Computed values

According to DFT-PBE, C14 HfOs₂ has a total magnetic moment per atom of 0.00 μB/atom. According to r²SCAN+rVV10, RbAlTi₂O₆ (C2/m) has a total magnetic moment per atom of 0.00 μB/atom. According to DFT-PBE, ZrGeTe (P4/nmm) has an atomic volume of 23.4 Å³ per atom. In the lab, ZrGeTe (P4/nmm) shows a volume of 21.42 Å³/atom (diffraction). At the diffusion Monte Carlo on cohesion (with LDA's fixed nodes, against r²SCAN+rVV10) level, zirconium trisulphide (ZrS₃) (P2₁/m) shows a DMC correction to the cohesive energy of -0.06 eV atom⁻¹. At the r²SCAN+U level, LiCoFeO₃ (C2/m) shows an atomic volume of 9.2 Å³ per atom. At the DFT (r2SCAN) level, BaPbTeO₆ (P6₃22) shows a formation energy per atom of -1.65 eV atom⁻¹. At the DFT (r2SCAN) level, Cu₂TiTe₃ (Imm2) shows a crystallographic density Dx of 5.68 g/cc, an energy relative to competing phases of 162 meV atom⁻¹ and a cohesive energy of the solid of 3.54 eV atom⁻¹. According to DFT (r2SCAN), VTeSe (P2₁/m) has an atomic volume of 23.9 Å³ per atom. According to r²SCAN+U, ZnMn₃O₆ (R3) has an atomic volume of 10.0 Å³ per atom. According to DFT (r2SCAN), sodium rhenate(VII) (NaReO₄) (I4₁/amd) has a formation energy per atom of -1.96 eV atom⁻¹. In the lab, NaReO4 (I41/a) shows a formation enthalpy of -1057.1 kJ/mol (298 K). At the hybrid DFT (HSE06) level, copper antimony diselenide (CuSbSe₂) (Cmc2₁) shows a calculated VBM–CBM gap of 0.89 eV. As measured, CuSbSe2 (phase not stated) has a band gap of 1.1 eV (approximate). At the hybrid DFT (HSE06) level, MgBe₂(PO₄)₂ (P4̄) shows a calculated VBM–CBM gap of 7.78 eV.